Calculated properties

Compound & Space group & System & lab value & Method & Result \\
\hline
Na₂IrO₃ & C2/m, #12 & - & ordered moment = 0.22 μB (single crystal, for Ir, single-crystal neutron diffraction) & revPBE+D3 & spin magnetic moment μS on the iridium atom 0.45 Bohr magnetons \\
SbSeI & Pnma, #62 & geometry optimized at the r²SCAN+rVV10 level & optical gap = 1.63 eV (optical absorption) & LC-ωPBE & calculated bandgap energy 6.18 eV \\
Hg₃AsS₄Br & P6₃mc, #186 & - & - & HSEsol & calculated smallest direct band-gap energy Eg,dir 2.61 eV \\
spinel HgCr₂S₄ & - & - & - & PBE0 & mean atomic volume 19.4 Å3/atom \\
Pd₂Al & Pnma, #62 & - & - & AM05 & a-axis length 5.373 Å; lattice parameter b 4.050 Å; unit-cell parameter c 7.771 Å \\
tetragonal Mo₅Si₃ & I4/mcm, #140 & - & - & GGA-PBE & total magnetic moment per atom 0.00 Bohr magnetons per atom \\
A15 Zr₃Au & - & - & a = 5.482 Å (A15) & r2SCAN meta-GGA & a-axis length 5.508 Å \\
LiSn₂As₂ & R3̄m, #166 & - & - & AM05 & E_form -0.25 eV/atom \\
LaNi12B6 & Cmc21 & - & a = 9.598, b = 7.414, c = 11.075 Å (diffraction, on the paper's own axes) & r²SCAN+D3 & a-axis length 9.497 Å; lattice parameter b 7.318 Å; unit-cell parameter c 10.946 Å \\
melilite-type Sr₂CdGe₂OS₆ & - & structure relaxed at the r²SCAN level & band gap = 3.13 eV (powder, 295 K, diffuse reflectance) & PBEsol with ACBN0's U's & calculated bandgap energy 3.22 eV \\
rock salt RbI & Fm3̄m, #225 & geometry optimized at the r²SCAN+rVV10 level & band gap = 6.1 eV (rocksalt) & B3LYP & calculated smallest direct band-gap energy Eg,dir 5.27 eV \\
huebnerite MnWO₄ & - & - & bulk modulus = 131 GPa (single crystal, high-pressure single-crystal diffraction of Macavei and Schulz) & LAK, under hydrostatic pressure & bulk modulus B 135 GPa \\